Calculated properties

## m-ZrO2
HSE06@PBE results
calculated direct gap Eg,dir: 5.617 eV
measured: smallest direct gap = 5.3 eV (monoclinic, electron energy loss spectroscopy)

## Ge7Sn (P3m1)
SevenNet-0 (machine-learned potential) results
V/N: 25.3 A^3/atom

## Ag3Zn3CdSn (Pmm2), -1.6% (100) biaxial strain
MACE-MPA-0 (machine-learned potential) results
energy difference ΔE with respect to the unstrained lattice: 2.086 meV/atom
average in-plane stress (σxx + σyy)/2 (tensile > 0): -1.103 GPa

## anti-Th3P4-type La4Sb3, [111] axis strained uniaxially by -2.4%
GGA-PBE results
near-Fermi-level density of states (DOS, window half-width ≈ 0.4 eV): 0.947 states/eV per atom
energy difference ΔE with respect to the unstrained lattice: 3.578 meV/atom
uniaxial stress (tension positive): -1.467 GPa

## MoZrSe4 (P-6m2), +2% (0001) biaxial strain
rev-vdW-DF2 results
ε⊥ (normal to the (0001) plane): -1.141 %

## Pb2SnTiO6 (R3m)
GGA-PBEsol results
min. optical phonon freq. at Γ (imag. as negative): -97.91 cm⁻¹

## Co4B3 (C2/c), at 2.5 GPa
GGA-PBEsol results
V/N: 8.0 A^3/atom

## ordered Ga0.5Al0.5N (P3m1), -1% (0001) biaxial strain
PBEsol+D3(BJ) results
calculated band gap Eg: 2.64 eV